{"formula": "RuAl2", "sg": "I4/mmm", "case": "neutral Al-on-Ru antisite, under -0.5% of biaxial strain in the (001) plane, 27-atom cell, Ru-rich", "xc": "r²SCAN", "remark": "doubtful: it includes the strain energy of another functional's geometry", "formation energy E_f [eV]": 4.1}
{"formula": "4H-SiC", "sg": "#186", "case": "(10-10) surface plane, 10.7 Å film with H-terminated surfaces", "xc": "HSE06@PBE", "electron affinity [eV]": 2.0}
{"formula": "TaAlO4", "case": "slab model of the (001) surface, around 10 angstroms thick, outermost oxygen swapped out for tellurium", "xc": "HSEsol", "ionization energy [eV]": 4.7}
{"formula": "ordered Hf0.75Zr0.25O2", "sg": "#1", "xc": "PBE", "volume per atom [Å^3/atom]": 12}
{"formula": "Sn6W2Mo", "sg": "#21", "xc": "r²SCAN", "formation energy per atom [eV atom⁻¹]": 0.5}
{"formula": "ordered Hf0.5Zr0.5STe", "sg": "#156", "case": "I_Te defect (next to 3 Hf), I doping level: 25%", "xc": "LDA", "density of states within about 0.4 eV of the Fermi energy [states/eV per atom]": 0.384}
{"formula": "ordered Sc0.5Ga0.5N", "sg": "#156", "case": "(11-20) surface plane, 10.1 Å thick film", "xc": "optB86b-vdW", "ionization energy [eV]": 4.5}
{"formula": "AgScP2S6", "sg": "#163", "expt.": "volume = 21.28 Å³/atom (diffraction)", "xc": "LDA", "volume per atom [Å^3/atom]": 20}
{"formula": "In5GaP4As2", "sg": "P1", "case": "neutral P interstitial, 24-atom cell, from the pure elements", "xc": "MACE-MPA-0 (machine-learned potential)", "formation energy E_f [eV]": 2.0}
{"formula": "ordered HfSnSe1.5S2.5", "sg": "#8", "case": "2D sheet, thickness 1 layer", "xc": "HSEsol", "remark": "doubtful", "ionization energy [eV]": 6.8}
{"formula": "FeCoNi", "sg": "P3m1", "expt.": "FeCoNi (alloy, Fm-3m): bulk modulus = 177 GPa (from single-crystal sound velocities)", "xc": "EAM (force field)", "compression modulus [GPa]": 156}
{"formula": "RuBr3", "sg": "#193", "xc": "r²SCAN+rVV10", "density of states within about 0.4 eV of the Fermi energy [states/eV per atom]": 0.558}